First-principles data

compound; symmetry; system; functional; remark; result; experiment
ScBN2; P3m1; -; DFT-PBEsol; -; V/N 10 Å³ per atom; -
Pb3C2Ge; Cmc21; -; DFT-PBEsol; -; E_f 1.2 eV atom⁻¹; -
BP; P-6m2; -; rev-vdW-DF2; -; calculated bandgap energy 0.6 eV; BP (F-43m): band gap 2.1 eV
monoclinic AlGaO3; -; (001) in-plane biaxial strain of -3%; DFT-PBEsol; -; "largest O–ligand distance in the first coordination shell 2.026 Å; strain along the (001) plane normal 2.093 %"; -
Hf3Si3N8; C2; -; DFT-r2SCAN; -; "lattice parameter a 9.278 Å; unit cell dimension b 7.335 Å; cell length c 6.596 Å; ρ_calc 7.485 g/cc; mean nearest-neighbour distance 1.793 Å; conventional unit cell angle β 133.7 °"; -
InLiPI; R3m; -; DFT (LDA); -; electron band mass 0.40 m_e; -
TiSiO4; Cmmm; -; DFT-HSE06; -; calculated bandgap energy 2.6 eV; -
Hf6O; P-31m; -; WC; -; E_f -0.9 eV atom⁻¹; -
GaFe2P; P21; -; DFT-PBEsol; -; "density of states within about 0.2 eV of the Fermi energy 0.778 states/eV per atom; spin polarisation in the vicinity of the Fermi level -73.31 %; max. atomic spin moment ms 1.076 Bohr magnetons"; -
Cd3HgS4; Cm; -; revPBE; -; calculated bandgap energy 0.9 eV; -
AlSb; F-43m; -; vdW-DF2; -; bulk elastic modulus 40 GPa; bulk modulus 58.2 GPa
RuGe; Pm-3m; -; DFT-PBEsol; -; "lattice parameter a 2.999 Å; ρ_calc 10.69 g/cc; mean nearest-neighbour distance 2.597 Å; minimum distance from Ge to its nearest neighbors 2.597 Å; largest Ge–ligand distance in the first coordination shell 2.597 Å"; -
cotunnite HfO2; Pnma; -; DFT-PBE; -; "lattice parameter a 5.553 Å; unit cell dimension b 3.331 Å; cell length c 6.504 Å; ρ_calc 11.62 g/cc; mean nearest-neighbour distance 2.145 Å; minimum distance from O to its nearest neighbors 2.141 Å"; HfO2 (phase not stated): density 10.2 g/cm³
Nb3Si; Pm-3m; -; DFT-PBE; -; V/N 17 Å³ per atom; volume 18.79 Å³/atom (diffraction)
Ti3HfO8; P-4m2; -; GFN1-xTB (tight binding); -; calculated minimum direct band gap 1.530 eV; -
3R-tungsten disulfide; R3m; (10-10) in-plane biaxial strain of -1%; rev-vdW-DF2; -; "strain energy 1.904 meV per atom; average in-plane stress (tensile positive) -1.612 GPa"; -
CsCuMnF5; Imma; -; DFT-r2SCAN; -; magnetization M 0.5 μ_B/atom; -
cubic strontium titanate; Pm-3m; at 4.5 GPa; rSCAN; -; calculated minimum direct band gap 2.666 eV; SrTiO3 (cubic perovskite, Pm-3m) at ambient pressure: smallest direct gap 3.75 eV (Γ-Γ)
Mo3WS7Te; P3m1; (0001) in-plane biaxial strain of +2%; DFT-r2SCAN; doubtful: the gap is so narrow that the bands may be crossed or inverted; calculated bandgap energy 0.0 eV; -
HfZr3N4; C2/m; -2% uniaxial strain along [100]; DFT-PBE; -; "density of states within about 0.2 eV of the Fermi energy 0.326 states/eV per atom; strain energy 4.976 meV per atom; uniaxial stress (tension positive) -6.488 GPa"; -
BYNO (Ba2YNbO6); Fm-3m; +1.5% [111] uniaxial strain; DFT-PBE; -; "wavenumber of the lowest-lying optical phonon at the Brillouin zone centre (negative if imaginary) -86.68 cm⁻¹; one-third of the trace of the high-frequency dielectric tensor 4.800; isotropically averaged refractive index n(λ → ∞) 2.191; optical anisotropy Δn (ne − no) 0.003"; -
HfWSSe3; P3m1; -; rev-vdW-DF2; -; density of states within about 0.2 eV of the Fermi energy 0.225 states/eV per atom; -
Mo4S7Se; P3m1; -4.5% biaxial strain in the (0001) plane; PBE+D3(BJ); -; "lattice parameter a 3.021 Å; cell length c 24.71 Å; ρ_calc 5.842 g/cc; mean nearest-neighbour distance 2.383 Å; minimum distance from S to its nearest neighbors 2.366 Å; largest S–ligand distance in the first coordination shell 2.375 Å"; -
fcc cobalt; -; -; DFT-PBE; -; "density of states within about 0.2 eV of the Fermi energy 1.191 states/eV per atom; average electron speed at the Fermi level 3.698 10⁵ m/s; spin polarisation in the vicinity of the Fermi level -74.44 %; arithmetic mean of the Voigt and Reuss shear moduli 100.8 GPa; aggregate Young's modulus Y (VRH) 261.1 GPa; c11 290.4 GPa"; "Young's modulus 199.7 GPa (β (fcc), 298 K), C11 225 GPa (298 K); Co (P63/mmc): shear modulus 79 GPa"
TaC; P63/mmc; -; RPBE; -; density of states within about 0.2 eV of the Fermi energy 0.435 states/eV per atom; -
AlInYN3; I4mm; at 7.5 GPa; PET-OMAD-S (machine-learned potential); -; V/N 12 Å³ per atom; -
face-centered cubic rhodium; -; -; DFT-PBEsol; -; V/N 14 Å³ per atom; volume 13.75 Å³/atom (diffraction)
Hf2ZrTiO8; P-42m; +0.75% biaxial strain in the (001) plane; DFT-PBEsol; without LO-TO splitting; maximum zone-center phonon frequency (no LO-TO splitting) 723 cm⁻¹; -
Ga4Te2SeS; -; sheet; HSE06@PBE; doubtful; CBM depth below vacuum 3.8 eV; -
damiaoite (In2Pt); -; -; revPBE+SOC; -; "density of states within about 0.2 eV of the Fermi energy 0.396 states/eV per atom; average electron speed at the Fermi level 10.52 10⁵ m/s"; -
Ti2SnCa3O9; Cmmm; -; MACE-MPA-0 (machine-learned potential); -; E_f -2.9 eV atom⁻¹; -
HfSeTe; -; sheet; HSE03; -; ionisation energy 4.7 eV; -